tetragonal Bi2O2Te (space group I4/mmm) by r2SCAN-L (remark: doubtful: the gap is so narrow that the bands may be crossed or inverted) => calculated minimum direct band gap 1.249 eV
cubic Xe (space group Fm-3m) by HISS => calculated minimum direct band gap 7.858 eV, hole effective mass (harmonic mean over directions) 1.979 m₀ [measured: Xe (solid, Fm-3m): band gap 9.33 eV]
trigonal Ca2CdO3 (space group P-3m1) by DD-PBE0 => calculated minimum direct band gap 4.719 eV
HBr phase III, under biaxial strain of +1.2% in the (001) plane by r2SCAN+D3(BJ) => calculated minimum direct band gap 5.291 eV
alpha-TeO2 (space group P41212), +2% uniaxial strain along [001] by TM => calculated minimum direct band gap 3.124 eV [measured: unstrained TeO2 (alpha-TeO2 (paratellurite), P41212): smallest direct gap 3.79 eV (powder, diffuse reflectance spectroscopy)]
tetragonal OCl2 (space group I41/amd), at a pressure of 2 GPa by HSEsol => calculated minimum direct band gap 2.965 eV
rhombohedral Sn2BiNbO6 (space group R3), uniaxial [11-20] strain of +4.5% by AK13 => calculated minimum direct band gap 2.752 eV
tetragonal perovskite SrZrO3 by PBE0 => calculated minimum direct band gap 6.103 eV